{"compound": "tetragonal TiSiO4 (titanium orthosilicate)", "space_group": "I-4m2", "system": "+2.4% uniaxial strain parallel to [110]", "method": "GGA-PBEsol", "remark": "without LO-TO splitting", "highest-frequency Γ mode without LO–TO splitting [cm^-1]": 782}
{"compound": "Rh3Ag", "space_group": "P4/mmm", "method": "MACE-MPA-0 (machine-learned potential)", "remark": "without LO-TO splitting", "highest-frequency Γ mode without LO–TO splitting [cm^-1]": 179}
{"compound": "cubic RuWMo2 intermetallic", "space_group": "Fm-3m", "method": "GGA-PBEsol", "remark": "without LO-TO splitting", "highest-frequency Γ mode without LO–TO splitting [cm^-1]": 175}
{"compound": "trigonal Al2GaNP2", "space_group": "P3m1", "system": "(0001) plane strained biaxially by -0.75%", "method": "GGA-PBEsol", "remark": "without LO-TO splitting", "highest-frequency Γ mode without LO–TO splitting [cm^-1]": 576}
{"compound": "tetragonal NbCu2Ir intermetallic", "space_group": "P4/mmm", "method": "r²SCAN", "remark": "without LO-TO splitting", "highest-frequency Γ mode without LO–TO splitting [cm^-1]": 237}
{"compound": "trigonal Sc2C (discandium carbide)", "space_group": "P-3m1", "method": "GGA-PBE", "remark": "without LO-TO splitting", "highest-frequency Γ mode without LO–TO splitting [cm^-1]": 458}
{"compound": "hexagonal yttrium magnesium germanide (YMgGe)", "space_group": "P63/mmc", "method": "PET-OMat-S (machine-learned potential)", "remark": "without LO-TO splitting", "highest-frequency Γ mode without LO–TO splitting [cm^-1]": 304}
{"compound": "trigonal hafnium zirconium nitride (HfZr2N3)", "space_group": "P-3m1", "method": "PET-OMat-S (machine-learned potential)", "remark": "without LO-TO splitting", "highest-frequency Γ mode without LO–TO splitting [cm^-1]": 509}
{"compound": "low quartz (silica)", "system": "(0001) plane strained biaxially by +2.4%", "method": "GGA-PBEsol", "remark": "without LO-TO splitting", "highest-frequency Γ mode without LO–TO splitting [cm^-1]": 1148, "lab value": "unstrained SiO2 (P3221): highest zone-centre phonon 1157 cm⁻¹ (1.5 K, infrared reflectivity fit)"}
{"compound": "trigonal HgSe2TeZn2", "space_group": "P3m1", "method": "GGA-PBEsol", "remark": "without LO-TO splitting", "highest-frequency Γ mode without LO–TO splitting [cm^-1]": 222}
{"compound": "trigonal AlBaGeH", "space_group": "P3m1", "system": "at a pressure of 8 GPa", "method": "GGA-PBEsol", "remark": "without LO-TO splitting", "highest-frequency Γ mode without LO–TO splitting [cm^-1]": 1230, "lab value": "AlBaGeH (P3m1) at ambient pressure: highest zone-centre phonon 1250 cm⁻¹ (powder, infrared and inelastic neutron scattering)"}
{"compound": "Ta2NbCN2", "space_group": "P3m1", "method": "GGA-PBEsol", "remark": "without LO-TO splitting", "highest-frequency Γ mode without LO–TO splitting [cm^-1]": 681}